rock-salt tin telluride(001) slab [Fm-3m, #225], 9.6 Å thin film | HSEsol | calculated smallest direct gap: 0.613 eV; vs experiment: bulk SnTe (NaCl type, Fm-3m): band gap = 0.3 eV
In4Sb3P [P-43m] | DFT-PBE | shear modulus (Hill average): 20.20 GPa | Young's modulus (Hill average): 51.99 GPa | highest zone-centre vibration of the computed cell: 257.7 cm⁻¹ | energy of mixing from InSb and InP in the F-43m structure: 34.63 meV/atom | Poisson's ratio (Hill average): 0.287 | Vickers hardness (empirical estimate): 3.050 GPa
CdTe (cadmium telluride), (10-10) surface slab, ~12 Å thick, outermost Te replaced by S | PBE0@PBE | calculated smallest direct gap: 2.313 eV
rock-salt sodium chloride(110) slab, 4.0 Å thin film | HSEsol | calculated smallest direct gap: 5.782 eV; vs experiment: bulk NaCl (Fm-3m): band gap = 8.81 eV
tungsten vanadium sulfide WVS4 [C2/m, #12], nanosheet, 2L | PBE+D3(BJ) | cleavage energy: 0.6 J/m²
SnGe [Pmma] | DFT (LDA) | formation energy: 0.1 eV per atom
intermetallic In3Sn [Fm-3m, #225] | PBE+D3 (remark: doubtful: the cell and its end members may not have kept one structure) | energy of mixing from In and Sn in the Im-3m structure: -36.01 meV/atom
platinum nickel silicide Pt3NiSi4 [Pm, #6] | PW91 | density of states within about 0.4 eV of the Fermi level: 0.264 states/eV per atom
magnesium cadmium zinc oxide MgCd2Zn3O6 [P3m1, #156], neutral Mg(Zn) defect (site 2 of 3), 36-atom cell, chemical potentials of the pure elements | DFT-PBE | formation energy: -2.4 eV
intermetallic RuFe2Ni(110) slab [P4/mmm, #123], 6.3 Å thin film | LDA (VWN) | density of states within about 0.2 eV of the Fermi level: 1.864 states/eV per atom | spin polarisation near the Fermi level: -13.91 % | largest spin moment on one atom: 2.824 μB
ZrSiTe (zirconium silicon telluride) [P4/nmm, #129], (100)-oriented surface, 20.4 Å thin film | DFT-HSE06 (remark: doubtful: the step to a band edge, which was taken from another method's bands, may not hold here) | work function: 4.1 eV
GaInAl2Te3Se [Immm, #71] | DFT-PBEsol | density of states within about 0.2 eV of the Fermi level: 0.386 states/eV per atom
Pt2Si (diplatinum silicide) [P31m, #157], neutral Si(Pt) defect (4-fold site), supercell of 27 atoms | DFT-PBEsol | density of states within about 0.4 eV of the Fermi level: 0.258 states/eV per atom
ordered PbSe0.75S0.25, nanosheet | DFT-r2SCAN | electron affinity: 2.9 eV
ZnSc2GeO6 [R3, #146] | DFT-PBE | bulk modulus: 109 GPa
2H-WSSe [P63mc], sheet, 2 layers | DFT (LDA) (remark: doubtful) | electron affinity: 3.6 eV
intermetallic NaIn(001) slab [Fd-3m, #227], 9.3 Å thin film | PET-OMAD-S (machine-learned potential) | surface energy: 0.5 J/m²
indium gallium aluminum oxide In2GaAlO6 [P-6m2, #187], Cl(O) defect (next to 1 Al), 1/24 substitution | DFT (LDA) | lattice constant a: 3.274 Å | lattice constant c: 12.22 Å | mean distance from the doped site to its nearest neighbour: 2.205 Å | change in volume per atom: 4.044 %
Rb2SiF6 (rubidium hexafluorosilicate) [Fm-3m, #225], (110)-oriented surface, 12.2 Å thin film | DFT-r2SCAN | electron affinity: 0.8 eV
MgNiO2 [C2/m], neutral H interstitial, 24-atom cell | B3LYP (remark: doubtful) | calculated widest gap near the Fermi level: 2.443 eV | calculated gap between filled and empty levels: 2.443 eV | net spin moment of the cell: 9 μB | largest spin moment on one atom: 1.714 μB
SnS2 (tin disulfide) [I-42d, #122], (110)-oriented surface, 7.6 Å thin film | DFT (LDA) | electron affinity: 5.1 eV; vs experiment: SnS2 (P-3m1): electron affinity = 4.16 eV (single crystal, 300 K, slight surface contamination, possible band bending, XPS and IPES)
copper scandium gallium oxide Cu2ScGaO4 [P-3m1, #164] | DFT-PBE | calculated widest gap near the Fermi level: 0.885 eV | calculated gap between filled and empty levels: 0.885 eV
ordered Cs0.25K0.75 [P4/mmm, #123] | DFT (LDA) (remark: doubtful) | mean Fermi velocity: 4.138 10⁵ m/s
HgTiN2 [P3m1] | SevenNet-0 (machine-learned potential) | lowest optical phonon at the zone centre (negative if imaginary): -73.22 cm⁻¹
hexagonal yttrium oxide(0001) slab [P-3m1, #164], 5.9 Å thin film | DFT (LDA) | calculated smallest direct gap: 4.175 eV; vs experiment: bulk Y2O3 (bixbyite, Ia-3): band gap = 5.5 eV
AuCu3-type Bi3La(111) slab, 11.6 Å thin film | PET-MAD-S 1.6 (machine-learned potential) | surface energy: 0.4 J/m²
TiMoFe2 [P4/mmm] | PET-OMat-S (machine-learned potential) | shear modulus (Hill average): 86.86 GPa | Young's modulus (Hill average): 227.1 GPa | elastic constant C11: 302.2 GPa | elastic constant C12: 99.65 GPa | elastic constant C13: 166.8 GPa | elastic constant C33: 313.5 GPa
magnesium cadmium zinc oxide MgCdZn2O4 [P3m1, #156] | DFT (LDA) | lattice constant a: 3.272 Å | lattice constant c: 10.73 Å | density: 5.533 g/cm³ | mean distance to the nearest neighbour: 1.968 Å | shortest distance between two atoms: 1.936 Å
Zr4C3N [Pm-3m], neutral Zr vacancy (next to 6 C), 32-atom cell, from the pure elements | DFT-PBE | formation energy: 8.1 eV
intermetallic Ni3Fe, (111) surface slab, ~8 Å thick, outermost Ni replaced by Pt | DFT-PBEsol | magnetic moment: 1.1 μB per atom
monoclinic zirconia(010) slab [P21/c, #14], 5.2 Å thin film | HSE06@PBE | electron affinity: 1.3 eV; vs experiment: ZrO2 (phase not stated): electron affinity = 2.5 eV
yttrium scandium nitride YSc2N3 [Immm, #71], (010)-oriented surface, 9.3 Å thin film | DFT-PBE (remark: doubtful: it includes the strain energy of another functional's geometry) | surface energy: 1.0 J/m²